Computed values

PBE predicts that MgCdSe2 in R-3m has a volume of 22.8 Å³ per atom.
PBEsol gives rock-salt ScBi in Fm-3m a volume of 26.2 Å³ per atom.
PBE gives silver hydrogen difluoride in R3̄m a volume of 15.0 Å³ per atom.
PBEsol gives rutile germanium(IV) oxide in P4₂/mnm a volume of 9.4 Å³ per atom. Experimentally, GeO2 (P42/mnm) has a volume of 9.26 Å³/atom (diffraction).
PET-OMat-S (machine-learned potential) gives B3 aluminum monophosphide a volume of 20.9 Å³ per atom.
PBEsol predicts that hawleyite (cadmium monosulfide) (+4.5% isotropic strain within the (001) plane) has a volume of 25.2 Å³ per atom. As measured, unstrained CdS (F-43m) has a volume of 24.81 Å³/atom (diffraction).
PBE gives 1T-palladium ditelluride (at 2 GPa) a volume of 24.3 Å³ per atom. In the lab, PdTe2 (P-3m1) at ambient pressure shows a volume of 23.90 Å³/atom (113 K, diffraction).
PET-OMat-S (machine-learned potential) predicts that GaInN₂ in R3̄m (-3% isotropic strain within the (0001) plane) has a volume of 10.9 Å³ per atom.
PBEsol gives Sc₂Ge in P6₃/mmc a volume of 19.0 Å³ per atom.
MS2 predicts that zinc-blende gallium monophosphide has a volume of 20.7 Å³ per atom. As measured, it has a volume of 20.24 Å³/atom (diffraction).
r2SCAN gives gold in Fm3̄m a volume of 17.8 Å³ per atom. Experimentally, Au (Fm-3m) has a volume of 16.96 Å³/atom (diffraction).
LDA predicts that IrRu₂Nb in P4/mmm has a volume of 14.1 Å³ per atom.
PBEsol gives Al₂LaGe₂ in P3̄m1 (-1% uniaxial strain parallel to [0001]) a volume of 21.9 Å³ per atom. In experiments on unstrained Al2LaGe2 (P-3m1), the volume is 22.43 Å³/atom (diffraction).
PET-OMat-S+D3(BJ) (machine-learned potential) predicts that Al₂GaAsP₂ in P3m1 has a volume of 21.1 Å³ per atom.
PW91 gives magnesium germanium nitride in R3̄m (-1.5% isotropic strain within the (0001) plane) a volume of 9.5 Å³ per atom.
PBEsol gives HfTiN2 in P4/mmm (1 + 1 superlattice) a volume of 10.5 Å³ per atom.